compound & symmetry & system & theory & remark & result & observed \\
\hline
ZrSnS4 & - & isolated sheet, -0.5% equibiaxial in-plane strain & PBE & - & calculated band gap 0.27 eV & - \\
ZnH2O2 & - & sheet & HSE06 & - & electron affinity χ 1.33 eV & - \\
ordered ZnS0.2Te0.8 & R3m, no. 160 & ε_biax = +1.2% in the (0001) plane & PBEsol & - & V/N 26.6 A^3/atom & - \\
wurtzite GaAs & P63mc & - & PBE & - & Voigt–Reuss–Hill shear modulus 39.96 GPa; polycrystalline Young's modulus (Hill) 98.34 GPa; stiffness matrix element C11 120.2 GPa; stiffness matrix element C12 37.94 GPa; stiffness matrix element C13 23.19 GPa & GaAs (F-43m): shear modulus 46.6 GPa, Young's modulus 124 GPa \\
InPS2Te2 & C2, no. 5 & ε_biax = -3% in the (001) plane & r2SCAN+D3(BJ) & - & electron effective mass m* 0.44 m0 & - \\
La2BiNiO6 & P4/mmm, no. 123 & - & PBEsol & - & ρ_calc 7.792 g/cc; average nearest-neighbor distance ⟨dNN⟩ 2.120 angstrom; a 4.084 angstrom; unit cell dimension c 8.194 angstrom; average Bi-site bond length (6 nearest neighbors) 2.094 angstrom & - \\
InBNP & Amm2, no. 38 & - & rVV10 & - & N(E) within ~0.4 eV of EF 0.264 states/eV per atom & - \\
ScIrPd & Imma, no. 74 & - & rSCAN & - & calculated band gap 0.00 eV & - \\
ordered Sc0.25Ga0.75N & Pm-3m, no. 221 & ε_biax = +1% in the (110) plane & rSCAN & - & V/N 10.1 A^3/atom & - \\
Sr2IrO4 & I4/mmm, no. 139 & using the Sr2HfO4 cell parameters & MS2 & - & calculated band gap 0.00 eV & unstrained Sr2IrO4 (layered perovskite, K2NiF4 type, I41/acd): band gap 0.7 eV (77 K, scanning tunnelling spectroscopy) \\
K2Bi2Mn2O7 & P-3m1, no. 164 & - & PBE+U & - & ΔEf -1.71 eV/atom & - \\
Na2O & Pn-3m & - & PBE & without LO-TO splitting & highest Γ-point phonon frequency 419 cm-1 & - \\
In2AlAs3 & Cc & -1% biaxial strain in the (010) plane & TASK & - & calculated Eg^dir 1.625 eV & - \\
Co3Ge2S2 & R-3m, no. 166 & - & PBEsol & - & V/N 13.2 A^3/atom & - \\
PbZnS2 & P3m1, no. 156 & - & HSE06 & - & calculated Eg^dir 2.136 eV & - \\
Ca3Cu2O4Cl2 & I4/mmm, no. 139 & ε_biax = -1% in the (001) plane & PBEsol & - & V/N 13.8 A^3/atom & - \\
GeC & R-3m & at 3 GPa & LDA & - & V/N 14.0 A^3/atom & - \\
ordered Hf0.5Zr0.5SiO4 & I-4, no. 82 & uniaxial [001] strain of -1% & PBEsol & - & a 4.739 angstrom; unit cell dimension c 10.33 angstrom; ρ_calc 6.496 g/cc; average nearest-neighbor distance ⟨dNN⟩ 1.738 angstrom; shortest Si nearest-neighbour distance 1.658 angstrom; d_max from Si to its first coordination shell 1.658 angstrom & - \\
Pb2Ag2CTe & P-6m2, no. 187 & - & PET-OMat-S (machine-learned potential) & - & min. optical phonon freq. at Γ (imag. as negative) -156.8 cm-1 & - \\
V3Cr3Ga2 & Pmm2, no. 25 & applied [001]–[010] shear of +3.38% & PBEsol & - & N(E) within ~0.2 eV of EF 1.037 states/eV per atom & - \\
ordered Hf0.5Ti0.5C & Cm, no. 8 & - & PET-OMAD-S (machine-learned potential) & - & V/N 11.1 A^3/atom & - \\
Ca2Au3Sb3O8 & R32, no. 155 & - & PBE & - & ρ_calc 7.894 g/cc; average nearest-neighbor distance ⟨dNN⟩ 2.233 angstrom; a 8.791 angstrom; unit cell dimension c 10.98 angstrom; average Ca-site bond length (8 nearest neighbors) 2.720 angstrom & - \\
ordered Al0.25Ga0.75Bi & P-43m, no. 215 & - & PBEsol & - & V/N 31.8 A^3/atom & - \\
Al2PAs & Ima2 & - & PBE & - & calculated band gap 1.24 eV & - \\